YNi2B2C (I4/mmm): calculated and measured properties

### C33
| source | value | notes |
|---|---|---|
| hybrid DFT (HSE06) | 254 GPa | calculated |
| DFT-LDA | 304 GPa | calculated |
| vdW-DF3-opt2 | 275 GPa | calculated |
| revPBE | 260 GPa | calculated |
| MS2 | 299 GPa | calculated |
| revPBE+D3 | 287 GPa | calculated |
| DFT (PBEsol) | 283.6 GPa | calculated |
| BLYP | 243 GPa | calculated |
| DFT (PBE) | 270 GPa | calculated |
| DFT (r2SCAN) | 283 GPa | calculated |
| vdW-DF-cx | 280 GPa | calculated |
| r2SCAN+D4 | 288 GPa | calculated |
| PBE0 | 256 GPa | calculated |
| vdW-DF2 | 230 GPa | calculated |
| lab | 256.1 GPa | 77 K, ultrasonic phase method |

### Resistivity at 300 K
| source | value | notes |
|---|---|---|
| DFT (r2SCAN) | 34 μΩ cm | calculated |
| DFT (PBEsol) | 29.18 μΩ cm | calculated |
| lab | 36 μΩ cm | single crystal, 300 K |
| lab | 50 μΩ cm | polycrystal, 300 K, four-probe |

### Band gap
| source | value | notes |
|---|---|---|
| hybrid DFT (HSE06) | 0.00 eV | calculated |
| vdW-DF-cx | 0.00 eV | calculated |
| DFT (r2SCAN) | 0.00 eV | calculated |
| LAK | 0.00 eV | calculated |
| DFT-LDA | 0.00 eV | calculated |
| MS2 | 0.00 eV | calculated |
| vdW-DF-C09 | 0.00 eV | calculated |
| AM05 | 0.00 eV | calculated |
| SCAN | 0.00 eV | calculated |
| DFT (PBE) | 0.00 eV | calculated |
| WC | 0.00 eV | calculated |
| PW91 | 0.00 eV | calculated |
| RPBE | 0.00 eV | calculated |
| DFT (PBEsol) | 0.00 eV | calculated |
| lab | 0 eV | a metal, no gap |

### C11
| source | value | notes |
|---|---|---|
| PBE+D3 | 295 GPa | calculated |
| PBE0 | 295 GPa | calculated |
| revTPSS | 299 GPa | calculated |
| vdW-DF-cx | 296 GPa | calculated |
| r2SCAN+D4 | 307 GPa | calculated |
| hybrid DFT (HSE06) | 297 GPa | calculated |
| PET-OMAD-S (machine-learned potential) | 328.8 GPa | calculated |
| DFT (PBE) | 280 GPa | calculated |
| MS2 | 298 GPa | calculated |
| DFT (PBEsol) | 302.7 GPa | calculated |
| vdW-DF2 | 238 GPa | calculated |
| DFT (r2SCAN) | 301 GPa | calculated |
| revPBE+D3 | 296 GPa | calculated |
| r2SCANh | 307 GPa | calculated |
| lab | 284 GPa | 300 K, time of flight |
| lab | 294 GPa | single crystal, 300 K, resonant ultrasound spectroscopy |
| lab | 279.4 GPa | 77 K, ultrasonic phase method |